Computed values

[r2SCAN] ThHf(CN2)N2 (Cmcm, #63): V/N = 13.6 A^3/atom
[r2SCAN+rVV10] lithium tetrachloroaluminate (LiAlCl4) (I-4, #82): V/N = 24.9 A^3/atom; vs lab value: LiAlCl4 (P21/c): volume 24.63 Å³/atom (diffraction)
[r2SCAN] Pd3B (Pnma, #62): V/N = 12.7 A^3/atom; vs lab value: volume 12.49 Å³/atom (diffraction)
[r2SCAN] LiPd2H (P-3m1, #164): V/N = 11.3 A^3/atom
[r2SCAN+rVV10] K2GaAlTe4 (P42/mcm, #132): V/N = 31.6 A^3/atom
[r2SCAN+rVV10] Tl2Au2ThTe4 (C2/m, #12): V/N = 30.3 A^3/atom
[r2SCAN] CsInH4 (R3m, #160): V/N = 22.7 A^3/atom
[r2SCAN+rVV10] rhombohedral silver antimony telluride: V/N = 27.9 A^3/atom; vs lab value: AgSbTe2 (P4/mmm): volume 27.91 Å³/atom (293 K, diffraction)
[r2SCAN] tin arsenide (SnAs) (Pm-3m, #221): V/N = 22.6 A^3/atom
[r2SCAN+rVV10] LiPH2 (Imm2, #44): V/N = 14.5 A^3/atom
[PBEsol] HfCu (P4/nmm, #129): V/N = 16.3 A^3/atom
[r2SCAN] PrRuBN (P4/nmm, #129): V/N = 13.7 A^3/atom
[r2SCAN+rVV10] MoGeAs (C2/m, #12): V/N = 16.7 A^3/atom
[r2SCAN] Ti4CuH5 (I-4m2, #119): V/N = 9.1 A^3/atom
[r2SCAN] La3Au (Cmcm): V/N = 32.1 A^3/atom
[r2SCAN] GeSiO4 (I-4, #82): V/N = 15.3 A^3/atom
[r2SCANh] Ti2MoGa (Fm-3m): V/N = 15.5 A^3/atom
[r2SCAN] lead metastannate (PbSnO3) (R-3, #148): V/N = 17.4 A^3/atom; vs lab value: PbSnO3 (Fd-3m): volume 15.39 Å³/atom (diffraction)
[r2SCAN+rVV10] RbCrSnSe4 (Pm, #6): V/N = 28.9 A^3/atom
[r2SCAN+rVV10] LaBr4O2(ClO2) (P1, #1): V/N = 21.2 A^3/atom
[r2SCAN+rVV10] NaLiCl2 (R-3m): V/N = 18.9 A^3/atom
[PBE] YRhBi (F-43m, #216): V/N = 24.8 A^3/atom
[r2SCAN] BiNbO4 (Pnna): V/N = 14.0 A^3/atom; vs lab value: volume 13.83 Å³/atom (diffraction)
[r2SCAN] CeThO4 (R-3m, #166): V/N = 14.0 A^3/atom